Computed values

rhombohedral Cs2Ag2MgBr6 [R-3m] by DFT-HSE06 -> theoretical E_gap 3.17 eV
Cd2(BO3)(OH)·H2O [P1] by DFT-HSE06 -> theoretical E_gap 3.56 eV
Sr2FeNpO6 [P21/c] by r2SCAN+U -> theoretical E_gap 1.14 eV
Li2ZnSiSe4 [I-4] by DFT-HSE06 -> theoretical E_gap 3.75 eV
orthorhombic HfGeSe4 [Cmc2_1] by DFT-HSE06 -> theoretical E_gap 1.17 eV
LaTiO2N [I212121] by DFT-HSE06 -> theoretical E_gap 2.29 eV
KZnMoF6 [Imma] by DFT-HSE06 -> theoretical E_gap 4.04 eV
rhombohedral GeSe [R3m] by DFT-r2SCAN -> theoretical E_gap 0.46 eV [measured: GeSe (orthorhombic, Pnma): band gap 1.16 eV]
orthorhombic NbMoO4 [Cmmm] by GW (G₀W₀@HSE06) -> theoretical E_gap 1.06 eV
rhombohedral BaNi(CO3)2 [R-3] by DFT-HSE06 -> theoretical E_gap 5.25 eV
C12H8Cl5NO [P-1] by r2SCAN+rVV10 -> theoretical E_gap 3.31 eV
C36H36N2O3Zn [C2] by DFT-HSE06 -> theoretical E_gap 2.67 eV
orthorhombic W5RhIr6 [Immm] by DFT-r2SCAN -> theoretical E_gap 0.00 eV
Pb2TmPaS6 [R3] by r2SCAN+rVV10 (remark: 4f levels left out) -> theoretical E_gap 1.80 eV
monoclinic BiMgSe2I [C2/m] by DFT-HSE06 -> theoretical E_gap 2.37 eV
BaCaCdBr6 [P-31c] by DFT-HSE06 -> theoretical E_gap 4.87 eV
monoclinic C14H20N2O2 [P2_1/c] by r2SCAN+rVV10 -> theoretical E_gap 3.23 eV
Yb(BH4)2 [Fddd] by DFT-HSE06 -> theoretical E_gap 2.75 eV
cubic Sr2GaNbO6 [Fm-3m] by DFT-HSE06 -> theoretical E_gap 4.86 eV [measured: Sr2GaNbO6 (I4/m): band gap 3.8 eV (powder, diffuse reflectance)]
trigonal RbCdPuBr6 [P-31c] by DFT-HSE06 -> theoretical E_gap 3.45 eV
monoclinic Na2CeAcS4 [P2/m] by DFT-HSE06 -> theoretical E_gap 3.06 eV
tetragonal Nb2Co2GaBi [I-42d] by DFT-HSE06 -> theoretical E_gap 1.31 eV
trigonal K3CaCd2F9 [P-3m1] by DFT-HSE06 -> theoretical E_gap 6.20 eV
RbNiPdF6 [C2] by r2SCAN+U -> theoretical E_gap 1.07 eV
triclinic C9H14Cl4 [P-1] by DFT-HSE06 -> theoretical E_gap 5.98 eV
monoclinic Pd2As2O7 [C2/c] by DFT-r2SCAN -> theoretical E_gap 1.16 eV
Tb3O2(SeO3)2Cl [Pnma] by DFT-HSE06 (remark: 4f levels left out) -> theoretical E_gap 5.62 eV
Ca2InSbAs [P21/m] by DFT-HSE06 -> theoretical E_gap 0.00 eV
orthorhombic Fe8RhS8 [Fmmm] by DFT-r2SCAN -> theoretical E_gap 0.00 eV
LaAcCrN4 [P21/m] by DFT-HSE06 -> theoretical E_gap 2.77 eV
C13H16ClN3O2S [P-1] by DFT-HSE06 -> theoretical E_gap 4.16 eV
orthorhombic YbFe6Ga6 [Immm] by DFT-r2SCAN -> theoretical E_gap 0.00 eV